Compound  Space group  System  Theory  Result  measured
NaMgSb  P4/nmm  -  PBEsol  m_e* 0.42 m_0  -
NaAgTe  P4/nmm  -  HSE06  calculated electronic band gap 1.26 eV  -
Pb2CSi  R3m  -  WC  average volume per atom 24.6 A^3/atom  -
AlInMnNi  P4/mmm  superlattice with 2/2 periodicity  PBE  average volume per atom 14.6 A^3/atom  -
HfSn3Se4S4  R-3m  2 + 2 superlattice  MACE-MPA-0 (machine-learned potential)  elastic stiffness constant C44 16.07 GPa; Poisson's ratio (Hill) 0.243; polycrystalline longitudinal sound velocity 3.298 km/s; transverse elastic wave velocity in the polycrystal 1.921 km/s; Θ_D (elastic) 214.1 K  -
CoI2  -  isolated sheet, parallel-stacked bilayer, I on top of I  LDA  density of states within about 0.2 eV of the Fermi energy 0.875 states/eV per atom; spin polarization around the Fermi energy 90.91 %; largest atomic spin magnetic moment 0.844 μB  -
InZnSiN3  Cc  -  r2SCAN  m_e* 0.25 m_0  -
TiNbCo2Pt2Al2  Pmmm  superlattice with 2/2 periodicity  PBEsol  average volume per atom 13.8 A^3/atom  -
AlSbO3  Pm-3m  -  MACE-MPA-0 (machine-learned potential)  E_form -1.98 eV per atom  -
HfGe  P63/mmc  -  r2SCAN  density of states within about 0.4 eV of the Fermi energy 0.290 states/eV per atom  -
HfSSe  -  sheet, two layers, parallel, S over Se  PBEsol  calculated lowest direct bandgap 1.362 eV  -
ZnSnSbAs  I212121  superlattice with 1/1 periodicity  PET-MAD-S 1.6 (machine-learned potential)  E_form -0.16 eV per atom  -
Cu3TeSe  Pm  superlattice with 2/2 periodicity  r2SCAN  density of states within about 0.4 eV of the Fermi energy 0.405 states/eV per atom  -
WMoS4  P-6m2  -  GW (G0W0 from PBE)  calculated electronic band gap 1.26 eV  WMoS4 (alloy, P63/mmc): band gap 1.4 eV (photoluminescence at ambient conditions)
SnS2  -  sheet  LDA  electron affinity (EA) 5.41 eV  -
TiMoSiGe  P-6m2  superlattice with 4/4 periodicity  PBE  average volume per atom 15.6 A^3/atom  -